## CoCu2 in #164, -1.5% (0001) biaxial strain
PET-OMat-S (machine-learned potential) results
strain energy: 5.725 meV/atom
mean biaxial stress (tension positive): -5.622 GPa

## Ba2Pt3CuSn4 in #115
PBEsol results
mean atomic volume: 23 Å3/atom

## Nb2Mo3Se10 in #8, -2.4% (001) biaxial strain
optB88-vdW results
electronic density of states near the Fermi level (within about 0.4 eV): 0.314 states/eV per atom

## V4GaC2As in #187
r2SCAN+rVV10 results
electronic density of states near the Fermi level (within about 0.2 eV): 0.533 states/eV per atom

## Lu2ScAuO6 in #2
revPBE0 results
energy at which optical absorption first reaches 10 per micrometre: 4.815 eV
R at 589 nm: 12.78 %
real part of the complex refractive index at 589 nm: 2.113
imaginary part of the refractive index at 589 nm: 0.000
real part of the complex refractive index at 193 nm: 2.088
imaginary part of the refractive index at 193 nm: 0.411

## MoWIr2Co4 in #38
PBEsol results
lattice parameter a: 4.140 angstrom
cell parameter along the b axis: 5.264 angstrom
cell length c: 9.065 angstrom
volumetric mass density: 15.13 g/cm^3
average distance from each atom to its closest neighbor: 2.539 angstrom

## Ga3PAsSb in #156
LDA results
calculated VBM–CBM gap: 0.0 eV

## C38H22 in #14
PET-OMat-S+D3(BJ) (machine-learned potential) results
mean atomic volume: 10 Å3/atom
observed: volume 10.64 Å³/atom (173 K, diffraction)

## Mo4Fe in #87
r2SCAN results
mean atomic volume: 15 Å3/atom

## Pt2Si3 in #194, +3% (10-10) biaxial strain
MS1 results
mean atomic volume: 16 Å3/atom

## La2YMn4Sn4 in #71, at p = 6 GPa
HSE06 results
remark: not the ground state
net magnetization: 1.6 Bohr magnetons per atom

## Mn3P in #182
PBEsol+DMFT results
remark: not the ground state
largest long-lived d-shell local moment in the paramagnetic state: 2.237 μ_B
largest instantaneous d-shell magnetic moment: 2.786 μ_B

## Co3Ga2SnGe in C2/c, spins ferromagnetic
HSE06 results
electronic density of states near the Fermi level (within about 0.4 eV): 0.197 states/eV per atom
spin polarisation in the vicinity of the Fermi level: -0.45 %
highest spin magnetic moment among all atomic sites: 1.037 μ_B

## YbI2 in #58, under +3.6% shear between [001] and [100]
r2SCAN results
median optical transition energy E_med: 7.330 eV
strain energy: 1.463 meV/atom
shear stress σ_s: 0.322 GPa

## Ta3Ni in #223
WC results
calculated VBM–CBM gap: 0.0 eV

## ordered RhI2.5Br0.5 in #8
LDA results
calculated E_g (direct): 0.961 eV

## ordered HfSe1.75Te0.25 in #156, keeping the Pt4Se7Te lattice
optB88-vdW results
electronic density of states near the Fermi level (within about 0.4 eV): 0.194 states/eV per atom

## CuTlSe2 in P-4m2
PBEsol results
VRH shear modulus G: 18.65 GPa
Young's modulus (Voigt–Reuss–Hill average): 50.39 GPa
elastic stiffness c11: 86.39 GPa
elastic stiffness c12: 34.44 GPa
elastic stiffness c13: 48.86 GPa
elastic stiffness c33: 69.81 GPa

## Mn5Pd in #189
RPA@r2SCAN results
ΔE_f: 0.0 eV/atom

## YCuS2 in #12
LDA results
calculated E_g (direct): 1.462 eV

## C16H6N4O4 in #4, at p = 6 GPa
r2SCAN+D3(BJ) results
lattice parameter a: 3.353 angstrom
cell parameter along the b axis: 8.228 angstrom
cell length c: 18.97 angstrom
volumetric mass density: 2.032 g/cm^3
average distance from each atom to its closest neighbor: 1.200 angstrom
d_min(O–first shell): 1.220 angstrom

## Na2Pt3O4 in #71
LAK results
calculated VBM–CBM gap: 0.8 eV

## Co in P4132, -3.6% biaxial strain in the (001) plane, other dimensions held
PBEsol+DMFT results
calculated VBM–CBM gap: 0.0 eV
observed: unstrained Co (P63/mmc): band gap 0 eV (a metal, no gap)

## TiIrCoCu in #216
r2SCAN+rVV10 results
net magnetization: 0.2 Bohr magnetons per atom

## Ba2UMnS6 in #225
HSE06 results
remark: doubtful: it includes the strain energy of another functional's geometry
ΔE_f: -1.7 eV/atom

## C10H10AuN2Te8 in P-1
rVV10 results
wavenumber of the lowest-lying optical phonon at the Brillouin zone centre (negative if imaginary): 14.62 cm-1

## Fe4Ga5Si3 in #5
PBEsol results
spin polarisation in the vicinity of the Fermi level: -15.96 %
highest spin magnetic moment among all atomic sites: 0.671 μ_B

## ZrCu4Cd in F-43m
MACE-MPA-0 (machine-learned potential) results
incompressibility: 125 GPa

## MgCo2Pd9 in #139
r2SCAN results
mean atomic volume: 15 Å3/atom

## SnSi5 in #21, keeping the GeSi5 lattice
HSE06 results
calculated VBM–CBM gap: 0.7 eV

## KNi2Se2 in #139
vdW-DF-cx results
mean atomic volume: 19 Å3/atom
observed: volume 20.49 Å³/atom (300 K, diffraction)

## MnO in Cm, at 8 GPa
r2SCAN results
mean atomic volume: 12 Å3/atom
observed: MnO (Fm-3m) at ambient pressure: volume 10.98 Å³/atom (diffraction)